CsNbO3 (P21/c): theory against experiment

Volume: calculated: r²SCAN 18.99 Å³/atom | expt.: 18.67 Å³/atom (diffraction)